Computed values

At the PET-OMat-S (machine-learned potential) level, lanthanum(III) fluoride [Pnma, no. 62] (+1% uniaxial strain along [100], other dimensions held) (remark: without LO-TO splitting) shows a maximum zone-center phonon frequency (no LO-TO splitting) of 428 cm^-1. At the PBEsol level, Mg5CuO6 [Cm] shows a magnetic moment per atom of 0.08 Bohr magnetons per atom. At the rev-vdW-DF2 level, NiIBr [R3m, no. 160] shows a maximum atom-resolved spin moment of 1.269 Bohr magnetons. According to PBE+SOC, MoSi [Cmmm] has a DOS within ~0.2 eV of EF of 0.710 states/eV per atom. At the PBEsol level, Mg2H2GeO5 [Imm2, no. 44] (remark: doubtful) shows an average distance from the Ge site to its 4 nearest neighbors of 1.757 Å. According to LDA, NaCl-type sodium hydride has a volume of 12.9 Å³/atom. Measurements on it find a volume of 14.53 Å³/atom (diffraction). At the PBE level, TiFe [Pm-3m] shows a volume of 12.9 Å³/atom. In the lab, it shows a volume of 13.18 Å³/atom (diffraction). At the PBE+D3 level, Sb3AsSe3 [R3m, no. 160] (+2.4% uniaxial strain along [1-100], other dimensions held) (remark: doubtful) shows a conduction-band effective mass of 1.32 m₀.